| Crystal | Space group | Case | Functional | Remark | Result | lab value |
|---|---|---|---|---|---|---|
| SrZn2P2 (strontium zinc phosphide) | P-3m1 | (11-20) face | r²SCAN+rVV10 | - | semilocal ionisation energy 3.88 eV; semilocal electron affinity 2.83 eV | SrZn2P2 (P-3m1): ionisation energy = 5 eV (powder, photoelectron yield spectroscopy) |
| osmium sesquisilicide | P-4c2 | (001) face | r²SCAN+rVV10 | the crystal distorts in a learned potential | semilocal ionisation energy 4.80 eV; semilocal electron affinity 3.96 eV | - |
| Ga3SiCN3 | Pmn21 | (010) face, against: TiO2 | r²SCAN+rVV10 | - | semilocal ionisation energy 5.83 eV; semilocal electron affinity 2.98 eV | - |
| MgNi4O8 (magnesium nickel oxide) | R-3m | (0001) face, atoms: as cut, against: GaAs | r²SCAN+U | - | semilocal ionisation energy 3.87 eV; semilocal electron affinity 3.09 eV; barrier for electrons from GaAs without a hybrid 1.06 eV; barrier for holes from GaAs without a hybrid -1.24 eV; limiting barrier from GaAs without a hybrid -1.24 eV | - |
| LiGeSbSe3 | P3m1 | (11-20) face, atoms: as cut | r²SCAN+rVV10 | - | semilocal ionisation energy 4.85 eV; semilocal electron affinity 4.07 eV | - |
| barium trisulfide | P-421m | (100) face | DFT-r2SCAN | - | semilocal ionisation energy 5.46 eV; semilocal electron affinity 3.67 eV | - |
| orthorhombic perovskite scandium aluminate | - | (100) face | DFT-r2SCAN | - | semilocal ionisation energy 7.06 eV; semilocal electron affinity 1.87 eV | - |
| LaWBO6 | P21 | (100) face, atoms: as cut | r²SCAN+rVV10 | - | semilocal ionisation energy 8.28 eV; semilocal electron affinity 3.92 eV | - |
| As2Te2S | R-3m | (0001) face, against: water | DFT-r2SCAN | - | semilocal ionisation energy 4.92 eV; semilocal electron affinity 4.11 eV | - |
| NaSrSnNbO6 | P21 | (001) surface | r²SCAN+rVV10 | - | semilocal ionisation energy 5.99 eV; semilocal electron affinity 2.00 eV | - |
| chalcopyrite CuGaSe2 | I-42d | (110) surface | r²SCAN+rVV10 | - | semilocal ionisation energy 5.09 eV; semilocal electron affinity 4.36 eV | CuGaSe2 (I-42d): electron affinity = 4 eV |
| Bi2SeS2 | Pnma | (100) face | r²SCAN+rVV10 | - | semilocal ionisation energy 5.61 eV; semilocal electron affinity 4.17 eV | - |
| Sr2CuF6 (strontium copper fluoride) | Cmce | (510) face | r²SCAN+rVV10 | - | semilocal ionisation energy 6.03 eV; semilocal electron affinity 4.59 eV | - |
| Ag2HgSiTe4 | I-4 | (102) surface | r²SCAN+rVV10 | a learned potential puts a cut that couldn't be used 0.07 J/m² lower | semilocal ionisation energy 5.27 eV; semilocal electron affinity 4.55 eV | - |
| calcium metaniobate | Pmma | (100) face | DFT-r2SCAN | - | semilocal ionisation energy 5.97 eV; semilocal electron affinity 3.26 eV | - |
| TlLaTe4 (thallium lanthanum telluride) | P4/nbm | (001) face, atoms: as cut | r²SCAN+rVV10 | - | semilocal ionisation energy 3.46 eV; semilocal electron affinity 2.89 eV | - |
| CaHf(BO3)2 | R-3 | (10-14) surface, atoms: as cut | r²SCAN+rVV10 | - | semilocal ionisation energy 7.41 eV; semilocal electron affinity 1.69 eV | - |
| In2HfF6 (indium hafnium fluoride) | P-3m1 | (0001) face, against: water | DFT-r2SCAN | - | semilocal ionisation energy 4.33 eV; semilocal electron affinity 3.04 eV | - |
| NdCuO2 (neodymium copper oxide) | R-3m | (11-20) face | DFT-r2SCAN | 4f levels left out | semilocal ionisation energy 4.10 eV; semilocal electron affinity 1.45 eV | - |
| X2-LSO | - | (10-1) face | r²SCAN+rVV10 | - | semilocal ionisation energy 7.48 eV; semilocal electron affinity 2.49 eV | - |
| Cu2CdGeTe3Se | Cm | (221) face | DFT-r2SCAN | - | semilocal ionisation energy 4.90 eV; semilocal electron affinity 4.73 eV | - |
| CuAlTeSe | Cc | (010) face, atoms: as cut | r²SCAN+rVV10 | - | semilocal ionisation energy 4.87 eV; semilocal electron affinity 3.14 eV | - |
| PrCrO3 | Pnma | (101) surface, against: Si | r²SCAN+rVV10 | 4f levels left out | semilocal ionisation energy 3.12 eV; semilocal electron affinity 0.65 eV | - |
| tellurium dioxide | P212121 | (011) face, against: SiC | DFT-r2SCAN | - | semilocal ionisation energy 6.37 eV; semilocal electron affinity 2.85 eV | - |